DFT results

G0W0 with spin-orbit coupling run on triclinic KAu(IO3)4 [P1] finished: calculated band gap Eg = 4.09 eV
DFT (PBEsol) run on Lu2ZrSb2 [P4/nmm] finished: calculated band gap Eg = 0.00 eV
DD-r²SCANH with spin-orbit coupling run on monoclinic gallia finished: calculated band gap Eg = 5.49 eV; vs lab value: band gap = 4.85 eV (β)
DD-r²SCANH with spin-orbit coupling run on monoclinic Hg(SCN)2 (mercury dithiocyanate) [C2/m] finished: calculated band gap Eg = 4.59 eV
DD-r²SCANH with spin-orbit coupling run on tetragonal NaZnP [P4/nmm] finished: calculated band gap Eg = 1.93 eV
hybrid DFT (HSE06) run on chalcopyrite silver aluminum ditelluride finished: calculated band gap Eg = 2.12 eV; vs lab value: band gap = 2.27 eV (chalcopyrite, 300 K)
hybrid DFT (HSE06) run on monoclinic Sb2AsS2 [C2/m] finished: calculated band gap Eg = 0.48 eV
DFT (r2SCAN) run on tetragonal KBiTi2O6 [P4mm] finished: calculated band gap Eg = 2.31 eV; vs lab value: K0.5Bi0.5TiO3 (alloy, P4mm): optical gap = 3.01 eV (ceramic, direct, (αhν)^2 plot, UV-visible Tauc plot)
hybrid DFT (HSE06) run on monoclinic NbS2Cl2 [Cm] finished: calculated band gap Eg = 1.95 eV; vs lab value: NbS2Cl2 (C2/m): band gap = 1.89 eV (single crystal, 298 K, indirect, optical absorption)
hybrid DFT (HSE06) run on CsSrBrCl2 [I4/mcm] finished: calculated band gap Eg = 6.29 eV
hybrid DFT (HSE06) run on Cs2PbSe2 [Ibam] finished: calculated band gap Eg = 2.17 eV
r²SCAN+rVV10 run on elpasolite Na2LiAlH6 finished: calculated band gap Eg = 3.37 eV
hybrid DFT (HSE06) run on cubic perovskite caesium germanium iodide finished: calculated band gap Eg = 0.71 eV; vs lab value: CsGeI3 (R3m): band gap = 1.51 eV (20 K, band-edge photoluminescence peak)
hybrid DFT (HSE06) run on orthorhombic NbOBr3 (niobium oxide tribromide) [Imm2] finished: calculated band gap Eg = 2.75 eV
DFT (r2SCAN) run on ZrMo3P4 [P-6m2] finished: calculated band gap Eg = 0.00 eV
hybrid DFT (HSE06) run on hexagonal SiAs (silicon monoarsenide) [P6_3/mmc] finished: calculated band gap Eg = 0.84 eV; vs lab value: SiAs (C2/m): band gap = 1.45 eV (powder, diffuse reflectance)